Simulation summary

Calculations on Mo4Co3 [P6/mmm] with r2SCAN meta-GGA yield a volume-specific absorption cross-section σ_abs/V of a small sphere in H₂O (400–700 nm) of 10 μm²/μm³ and a volume-specific absorption cross-section σ_abs/V of a small sphere in H₂O (700–1350 nm) of 2.8 μm²/μm³.

Calculations on tetragonal NbNi2Ir [P4/mmm] with r2SCAN meta-GGA yield an absorptive part of the interband relative permittivity at 0.5 eV of 27, an absorptive part of the interband relative permittivity at 0.75 eV of 40, an absorptive part of the interband relative permittivity at 1 eV of 34, an absorptive part of the interband relative permittivity at 1.25 eV of 45, an absorptive part of the interband relative permittivity at 1.5 eV of 45 and an absorptive part of the interband relative permittivity at 2 eV of 54.

Calculations on tetragonal Ni6GaSb [P4/mmm] with r2SCAN meta-GGA yield a worst-axis ρ0λ of 51.3 ×10⁻¹⁶ Ω m².

With r2SCAN shifted to the HSE06 gap, we obtain for tetragonal LuBiV2O8 [I-4m2] an ordinary refractive index at 589 nm of 2.20 and an index of refraction along c at a wavelength of 589 nm of 2.41.

With r2SCAN meta-GGA, we obtain for Na2Nb4O7(SeO3)4 [P-1] a NN Se–O separation of 1.66 Å, a NN Nb–O separation of 1.80 Å and a NN Na–O separation of 2.36 Å.

With r2SCAN meta-GGA, we obtain for orthorhombic Ru5PdGa6 [Immm] an intensity reflection coefficient at 450 nm of 43 %, an intensity reflection coefficient at 550 nm of 44 %, an intensity reflection coefficient at 633 nm of 38 % and an intensity reflection coefficient at 650 nm of 38 %.

Calculations on Na5CuO4 [P4/nmm] with r2SCAN shifted to the HSE06 gap yield a refractive index n (λ → ∞) of 1.87, an ion-clamped dielectric constant of 3.49, a n at 589 nm of 1.98, an optical anisotropy Δn in the long-wavelength limit of 0.326, a birefringence value (Δn) at λ = 589 nm of 0.432 and a direct-transition absorption onset at α = 1 × 10⁴ cm⁻¹ of 2.77 eV.

With r2SCAN meta-GGA, we obtain for tetragonal Sc2AsO2 [I4/mmm] a Vzz(As) of -28.1 ×10²¹ V/m², an arsenic electric field gradient (EFG) asymmetry parameter of 0.00, a modulus of the arsenic nuclear quadrupole coupling e²Qq/h of 212 MHz, a maximum arsenic nuclear quadrupole resonance (NQR) frequency of 106 MHz, a Vzz(Sc) of 2.77 ×10²¹ V/m² and a scandium electric field gradient (EFG) asymmetry parameter of 0.00.

With r2SCAN+rVV10 shifted to the HSE06 gap, we obtain for Na3NpPu3S8 [R-3m] a computed excess of the optical onset over the energy gap of 0.21 eV, a direct-transition absorption onset at α = 10 × 10⁴ cm⁻¹ of 2.90 eV, an absorption coefficient at 589 nm from direct transitions of 0.00 per μm and an ideal solar cell efficiency for a 0.5 μm thick absorber with direct absorption only of 16.0 %.

Calculations on monoclinic K3La2ScS6 [C2/m] with r2SCAN+rVV10 yield an average K Bader charge of 0.80 e, an average La Bader charge of 1.91 e, an average Sc Bader charge of 1.91 e and an average S Bader charge of -1.36 e.

Calculations on Ti7P4 [C2/m] with r2SCAN meta-GGA yield an elastic modulus c46 of 8.4 GPa.

With r2SCAN meta-GGA, we obtain for Ag5BiF8 [I-4] a splitting of the top two valence bands of 0.13 eV.

Experiment gives CuInSe2 (I-42d) a shear modulus of 21.81 GPa (polycrystal, 295 K, from pulse-echo speeds of sound), a Young's modulus of 68.8 GPa (chalcopyrite, ultrasound), a Poisson's ratio of 0.35 (polycrystal, 295 K, from pulse-echo speeds of sound), a density of 5.89 g/cm³ (chalcopyrite) and a bulk modulus of 62 GPa (chalcopyrite). With r2SCAN meta-GGA, we obtain for α-copper indium diselenide a shear modulus μ of 23.4 GPa, a Young's modulus E of 62.3 GPa, a negative ratio of transverse to axial strain of 0.33, a mass density of 5.68 g/cc, an incompressibility K of 61.3 GPa and a Ranganathan–Ostoja-Starzewski anisotropy index of 0.98.

Calculations on trigonal MnTiTeO6 [P-31c] with r2SCAN+U shifted to the HSE06 gap yield a refractive index n (λ → ∞) of 2.08, an ion-clamped dielectric constant of 4.33, a n at 589 nm of 2.15, an optical anisotropy Δn in the long-wavelength limit of 0.148, a birefringence value (Δn) at λ = 589 nm of 0.166 and a νd of 19.

Calculations on rhombohedral Ag2Al5 [R-3m] with r2SCAN meta-GGA yield an intensity reflection coefficient at 450 nm of 82 %, an intensity reflection coefficient at 550 nm of 78 %, an intensity reflection coefficient at 633 nm of 81 % and an intensity reflection coefficient at 650 nm of 81 %.

With r2SCAN+rVV10, we obtain for monoclinic Zr4CTe5 [C2/m] a computed electronic band gap of 0.00 eV.